| formula | space group | case | method | remark | result | expt. |
|---|---|---|---|---|---|---|
| BaMnOsO6 | P312, no. 149 | -3% isotropic strain within the (0001) plane | PBEsol+U | - | maximum local spin moment 2.982 Bohr magnetons | - |
| Nb6W | R-3, no. 148 | - | PET-OMAD-S (machine-learned potential) | - | G_VRH 29.00 GPa; isotropic Young's modulus in the Voigt–Reuss–Hill (VRH) scheme 82.11 GPa; single-crystal elastic constant C11 199.2 GPa; single-crystal elastic constant C12 142.1 GPa; single-crystal elastic constant C13 146.2 GPa; single-crystal elastic constant C33 192.0 GPa | - |
| HgZnSeTe | C2 | P1 order with 50% unlike pairs | r2SCAN meta-GGA | - | enthalpy of formation -0.43 eV per atom | - |
| BaLi2O2 | I41/amd, no. 141 | - | DFT (PBEsol) | - | direction-averaged hole mass m_h (harmonic mean) 1.086 m_0 | - |
| MoCoPt2 | P4/mmm, no. 123 | - | DFT-LDA | - | computed bandgap energy 0.00 eV | - |
| CaCd | Pnma, no. 62 | - | HSE06 hybrid DFT | - | elastic-constant Debye temperature T_D 199.4 K | - |
| In3GaTe2S2 | F222 | at 4.5 GPa | r2SCAN meta-GGA | - | nearest-neighbor distance averaged over all atoms 2.751 angstrom | - |
| Ni8Zn | I4/mmm, no. 139 | - | DFT-LDA | - | magnetization M 0.38 μ_B/atom | - |
| Sc2Ti6N | Fm-3m, no. 225 | uniaxial strain ∥ [001]: +1.5% | r2SCAN meta-GGA | - | D(E) averaged from about 0.2 eV below to about 0.2 eV above E_F 1.212 states/eV per atom; E_strain 0.561 meV per atom; uniaxial stress (+ tensile, − compressive) 0.716 GPa | - |
| C3H3BrN2S3 | P21/m, no. 11 | - | DFT-LDA | doubtful | conduction-band effective mass 3.75 m_0 | - |
| Ti6PdSn | P-3, no. 147 | - | HSEsol | - | computed bandgap energy 0.00 eV | - |
| C10H18Br2N4S2Sn | P-1 | at 3 GPa | PET-OMAD-S+D3(BJ) (machine-learned potential) | - | volume 9.1 Å3/atom | C10H18Br2N4S2Sn (P-1) at ambient pressure: volume 11.75 Å³/atom (293 K, diffraction) |
| Kr | P63/mmc, no. 194 | - | RS-DDH | - | computed direct band gap 11.95 eV | Kr (solid, Fm-3m): band gap 11.6 eV (single crystal) |
| La6SiPb2 | Amm2, no. 38 | - | SevenNet-l3i5 (machine-learned potential) | doubtful; without LO-TO splitting | highest-frequency Γ mode without LO–TO splitting 244 1/cm | - |
| Sr2Ag2CoO2Se2 | I4/mmm, no. 139 | - | MACE-MPA-0 (machine-learned potential) | - | lowest optical phonon frequency at Γ (imaginary shown as negative) 44.87 1/cm | - |
| Cd2Sn2AsSb3 | C2, no. 5 | -1.5% isotropic strain within the (100) plane | mBJ | doubtful: the gap is so narrow that the bands may be crossed or inverted | computed bandgap energy 0.14 eV | - |
| Cs4RbCuO2Se | P4/mmm | - | HSE06 hybrid DFT | - | computed direct band gap 2.048 eV | - |
| Ag3Cu3Sn2 | Pmmm, no. 47 | - | DFT (PBEsol) | - | lowest optical phonon frequency at Γ (imaginary shown as negative) 58.19 1/cm | - |
| IrAl3 | P63/mmc, no. 194 | - | TM | - | D(E) averaged from about 0.2 eV below to about 0.2 eV above E_F 0.240 states/eV per atom | - |
| TiPt3S3Se5 | P3m1, no. 156 | - | rVV10 | without LO-TO splitting | highest-frequency Γ mode without LO–TO splitting 304 1/cm | - |
| Pd5Au | C2/m, no. 12 | - | DFT-LDA | - | D(E) averaged from about 0.2 eV below to about 0.2 eV above E_F 1.855 states/eV per atom | - |
| Fe7Rh3PdNi3 | P4mm | on the lattice of Fe7Co3PdNi3 | DFT (PBEsol) | - | D(E) averaged from about 0.4 eV below to about 0.4 eV above E_F 1.118 states/eV per atom; spin polarisation of the electronic states near the Fermi level -13.82 %; maximum local spin moment 2.693 Bohr magnetons | - |
| Sr3CaO4 | Pm-3m, no. 221 | - | TASK | - | computed bandgap energy 4.95 eV | - |
| Sr2ZrO2Se2 | I4/mmm | - | DFT (PBEsol) | - | single-crystal elastic constant C13 25.59 GPa; single-crystal elastic constant C33 106.1 GPa; single-crystal elastic constant C44 31.67 GPa; median optical transition energy E_med 5.625 eV; Poisson's ratio from the Hill-averaged bulk and shear moduli 0.237; longitudinal acoustic velocity (polycrystalline average) 5.199 km s⁻¹ | - |
| YTiNbIr2 | I-4m2, no. 119 | - | HSE06 hybrid DFT | - | enthalpy of formation -0.85 eV per atom | - |
| ScAuSn | P63/mmc, no. 194 | - | DFT (PBEsol) | - | volume 20.2 Å3/atom | ScAuSn (F-43m): volume 22.04 Å³/atom (diffraction) |
| Y4AlS3 | I4/mmm, no. 139 | - | DFT (PBEsol) | - | single-crystal elastic constant C33 209.5 GPa; single-crystal elastic constant C44 33.28 GPa; Poisson's ratio from the Hill-averaged bulk and shear moduli 0.247; longitudinal acoustic velocity (polycrystalline average) 5.739 km s⁻¹; polycrystalline transverse sound velocity 3.327 km s⁻¹; elastic-constant Debye temperature T_D 393.6 K | - |
| TiRuO3 | R3c, no. 161 | - | DFT (PBEsol) | - | enthalpy of formation -2.07 eV per atom | - |
| Sn4H8N2S2 | C2/c, no. 15 | - | rVV10 | without LO-TO splitting | highest-frequency Γ mode without LO–TO splitting 1840 1/cm | - |
| CsLi2Cl3 | P-4m2 | - | DFT (PBEsol) | - | single-crystal elastic constant C33 28.23 GPa; single-crystal elastic constant C44 14.72 GPa; Poisson's ratio from the Hill-averaged bulk and shear moduli 0.298; longitudinal acoustic velocity (polycrystalline average) 3.604 km s⁻¹; polycrystalline transverse sound velocity 1.932 km s⁻¹; elastic-constant Debye temperature T_D 221.0 K | - |
| MnCo2Pd9 | P4/mmm, no. 123 | lattice fixed to that of MnCo2Ni9 | DFT (PBEsol) | - | nearest-neighbor distance averaged over all atoms 2.454 angstrom; Pd-site bond length averaged over the 12 nearest neighbours 2.463 angstrom | - |
| Sc2MnZrO6 | R3, no. 146 | - | BEEF-vdW | - | maximum local spin moment 4.460 Bohr magnetons | - |